DFT results

Task: estimate the DFT-HSE06 result for MgAl2Te4 (Amm2, No. 38).
Answer: computed band gap 1.34 eV

Task: estimate the DFT-HSE06 result for thortveitite-type Y2Si2O7 (temperature: 300).
Answer: lattice thermal conductivity in its best direction at 300 K by the Boltzmann equation in HSE06 11.48 W/(m K), mean lattice thermal conductivity with one isotope of each element at 300 K by the Boltzmann equation in HSE06 9.51 W/(m K), share of the heat-carrying phonons' scattering that is by four-phonon collisions at 300 K by the Boltzmann equation in HSE06 12.8 %, free path beyond which half of the heat is carried at 300 K by the Boltzmann equation in HSE06 51.3 nm, lattice thermal conductivity along a at 300 K by the Boltzmann equation in HSE06 11.48 W/(m K) and lattice thermal conductivity along b at 300 K by the Boltzmann equation in HSE06 7.40 W/(m K)
In the lab, it shows a thermal conductivity of 5.4 W/(m K) (295 K).

Task: estimate the DFT-r2SCAN result for NiMn2Se4 (Fd-3m, No. 227).
Answer: magnetic moment 0.86 μB/atom

Q: What does DFT-r2SCAN give for CoSc2RhTe2 (P-4m2, No. 115)?
A: The formation energy is -0.98 eV/atom.